Simulation summary

ordered PtGe0.5Si0.5(110) surface [P4mm], 7.3 Å film; DFT-PBEsol; work function 5.03 eV
nickel monoaluminide(11-20) surface [R-3m], 5.4 Å film; DFT (LDA); work function 4.35 eV; vs measured: NiAl (CsCl structure (B2), Pm-3m): work function 4.81 eV ((110) face, photoemission low-energy cutoff)
NbTiO4(100) surface [I-4m2], 3.9 Å film; DFT (LDA); work function 4.25 eV
NbTa2N3(010) surface [Amm2], 7.3 Å film; DFT-PBEsol; work function 4.35 eV
NiTiSi2(100) surface [Pmmn], 5.8 Å film; DFT-PBE; work function 4.67 eV
Ti3SnSe8 [P-3m1], sheet, 2 layers; PBE+D3(BJ); work function 5.39 eV
strontium, (311) slab, about 8 Å thick, with Cs for the outermost Sr; DFT (LDA); work function 2.19 eV
Mg2BaN2(110) surface [P2/m], 10.7 Å film; DFT-PBE (remark: doubtful: the cells may differ in a second way, such as a distortion that only some of them made, so their differences needn't come from the stated change); work function 2.36 eV
ZrVWC2 [R3m], (11-20) surface, 9.3 Å film; DFT-PBEsol; work function 3.55 eV
dibismuth triselenide, Sb_Se center (3-fold site) in a sheet, 16.7% Sb; r2SCAN+rVV10 (remark: doubtful); work function 5.35 eV
SiAl2(10-10) surface [P-3m1], 22.2 Å film; PW91; work function 4.22 eV
W [Im-3m], (110) surface, 11.2 Å film; LDA+SOC; work function 5.09 eV; vs measured: work function 5.25 eV ((110) face, clean surface)
Ta4VC5 [Immm], (010) surface, 6.6 Å film; DFT-PBE; work function 3.75 eV
PtPdSi2 [Pmc21], (010) surface, 6.1 Å film; vdW-DF-cx; work function 4.92 eV
PtRu(11-20) surface [P-6m2], 9.6 Å film; r2SCAN+rVV10; work function 4.98 eV
PdIrSi2(100) surface [Pmn21], 5.2 Å film; DFT (LDA); work function 4.93 eV